Calculations on a neutral O vacancy (1-fold site) in TlAlMo2O8 in P-3m1 (36-atom cell) with HISS (remark: doubtful) yield a calculated widest band gap in the vicinity of the Fermi level of 3.190 eV.

Calculations on AlB7N4P4 in Cm with HSE06+D3(BJ) yield an electronic density of states near the Fermi level (within about 0.4 eV) of 0.045 states/eV per atom.

Calculations on the neutral gold vacancy (V_Au) (site 1 of 4) in triclinic MgAu8Ga2 in P-1 (simulation box of 33 atoms) with DFT-r2SCAN yield an electronic density of states near the Fermi level (within about 0.4 eV) of 0.248 states/eV per atom.

Calculations on tetragonal Rb4Mg4BiAs3 in I4mm with PET-OMat-S (machine-learned potential) yield a formation enthalpy of -0.58 eV atom⁻¹.

Calculations on TiPtGa in P63/mmc with DFT-r2SCAN yield a cell parameter a of 4.385 Å and a c-axis length of 5.481 Å.

With PET-MAD-S 1.6 (machine-learned potential), we obtain for the (10-10) surface of SrCu3 in P63/mmc (10.8 Å film) a surface formation energy of 1.30 J/m2.

Calculations on the (1 0 0) surface plane of orthorhombic Co2Pd2Ni3 in Imm2 (5.1 Å thick) with DFT-r2SCAN yield a surface formation energy of 2.10 J/m2.

Calculations on a substitutional chlorine impurity at the selenium site (Cl_Se) in monoclinic Ga2SeTe2 in Cc (site fraction 1/6) with DFT (LDA) (remark: doubtful: it includes the strain energy of another functional's geometry) yield a substitution energy E_sub of -0.24 eV.

Calculations on triclinic Al2Te2ClI in P1 with DD-PBE0 yield a calculated energy gap of 3.23 eV.

Calculations on orthorhombic Fe5Pt4Ni in Pmmm with PBEsol+DMFT yield a largest long-lived d-shell local moment in the paramagnetic state of 2.492 Bohr magnetons and a largest unscreened (instantaneous) d-shell local moment of 2.755 Bohr magnetons.

Calculations on a substitutional nickel impurity at the chromium site (Ni_Cr) in trigonal YCr2O6 in P-31m (site fraction 1/6) with SCAN+rVV10 yield an electronic density of states near the Fermi level (within about 0.4 eV) of 0.384 states/eV per atom, a DOS spin polarization near EF of 100 %, a total spin magnetic moment of the cell of 7 Bohr magnetons and a maximum local spin moment of 1.757 Bohr magnetons.

With DFT-r2SCAN, we obtain for the (1 0 0) surface plane of tetragonal V5Al3 in I4/mmm (9.1 Å thick) a surface formation energy of 2.17 J/m2.

Calculations on monoclinic MoRuNi in P2_1/m with PET-OMat-S (machine-learned potential) yield a formation enthalpy of -0.04 eV atom⁻¹.

With DD-RSH-CAM, we obtain for monoclinic CsBeBr3 in C2/m a calculated widest band gap in the vicinity of the Fermi level of 7.855 eV and a calculated gap between the highest occupied and lowest unoccupied levels of 7.855 eV.

With DFT-PBEsol, we obtain for a neutral Si vacancy (5-fold site) in GdAu2Si2 in P4/nmm (30-atom cell, from the pure elements) (remark: doubtful) a defect formation energy of 1.53 eV.

Calculations on cubic Ba2ScRuO6 in Fm-3m with DFT-PBEsol (remark: not the ground state) yield a cell parameter a of 8.081 Å. When it is measured, a = 8.121 Å (powder, combined neutron and synchrotron X-ray Rietveld refinement).

Calculations on tetragonal TiTaNiAu in P4mm with DFT-PBEsol yield a wavenumber of the lowest-lying optical phonon at the Brillouin zone centre (negative if imaginary) of 110.7 cm-1.

Calculations on monoclinic Zr2TiV3N8 in Cm with DFT-PBEsol yield a formation enthalpy of -1.35 eV atom⁻¹.

With DFT-HSE06, we obtain for the (110) surface of RbAgC2 in P4/mmm (15.8 Å film) a surface formation energy of 0.13 J/m2.

Calculations on a neutral O vacancy (next to 2 Ti) in Ba3Ti2PbO9 in P-3m1 (30-atom cell) with DD-PBE0 yield a calculated widest band gap in the vicinity of the Fermi level of 3.399 eV and a calculated gap between the highest occupied and lowest unoccupied levels of 3.399 eV.

Calculations on a substitutional manganese impurity at the germanium site (Mn_Ge) in L12 Ni3Ge (site fraction 1/8) with DFT-PBEsol yield a substitution energy E_sub of 1.37 eV.

With BEEF-vdW, we obtain for C substituting for O in La2Sc4Ge3O2 in I4/mmm (1 in 6) an electronic density of states near the Fermi level (within about 0.4 eV) of 0.549 states/eV per atom.

With rev-vdW-DF2, we obtain for monoclinic Mo2VSe6 in Cm a formation enthalpy of -0.68 eV atom⁻¹.

Calculations on the (110) surface of Hf2NiAg3 in P4mm (9.7 Å film) with DFT-HSE06 yield a total magnetic moment per atom of 0.05 Bohr magnetons per atom.

With r2SCAN+D4, we obtain for the (1 1 0) surface plane of monoclinic ordered NaCl0.8Br0.2 in C2/m (15.1 Å thick) a calculated energy gap of 5.08 eV.

With DFT-HSE06, we obtain for a neutral Sn vacancy (site 3 of 3) in Ba2Ir3AgSn4 in P-4m2 (30-atom cell, from the pure elements) (remark: doubtful: it includes the strain energy of another functional's geometry) a defect formation energy of 1.24 eV.

With MACE-MPA-0 (machine-learned potential), we obtain for cubic platinum diselenide in Pa-3 a V/N of 20.0 Å³/atom. Experimentally, PtSe2 (P-3m1) has a volume of 20.18 Å³/atom (diffraction).

Calculations on a substitutional zinc impurity at the aluminum site (Zn_Al) in tetragonal cuprous aluminum tetrachloride in I-4 (site fraction 1/5) with DFT-r2SCAN yield a calculated widest band gap in the vicinity of the Fermi level of 3.422 eV and a calculated gap between the highest occupied and lowest unoccupied levels of 0.000 eV. As measured, undoped CuAlCl4 (P-42c) has an optical gap of 4.3 eV (powder, diffuse reflectance edge).

With r2SCANh, we obtain for a substitutional lithium impurity at the zinc site (Li_Zn) in tetragonal ordered Mg0.5Zn0.5O in I-42d (12.5% Li-doped, under +0.75% (001) epitaxial strain) (remark: doubtful: the moment doesn't fit the electron count, so bands are partly filled on this k-mesh) a calculated widest band gap in the vicinity of the Fermi level of 3.368 eV, a calculated gap between the highest occupied and lowest unoccupied levels of 0.000 eV, a total spin magnetic moment of the cell of 0.737 Bohr magnetons and a maximum local spin moment of 0.106 Bohr magnetons. In the lab, Mg0.5Zn0.5O (alloy) shows a band gap of 4.5 eV (film, metastable solid solution).

Calculations on a substitutional lead impurity at the strontium site (Pb_Sr) in orthorhombic SrH2O2 in Pnma (site fraction 1/8) with DFT-HSE06 yield a calculated widest band gap in the vicinity of the Fermi level of 5.186 eV and a calculated gap between the highest occupied and lowest unoccupied levels of 5.186 eV.

With DFT-r2SCAN, we obtain for the (010) surface of YCuO3 in Pbcm (18.2 Å film) an IP of 5.62 eV.

Calculations on neutral hydrogen at an interstitial site (H_i) in hexagonal TaVSi in P-62m (relative to the pure elements, supercell of 27 atoms) with MACE-MPA-0 (machine-learned potential) yield a defect formation energy of -0.08 eV.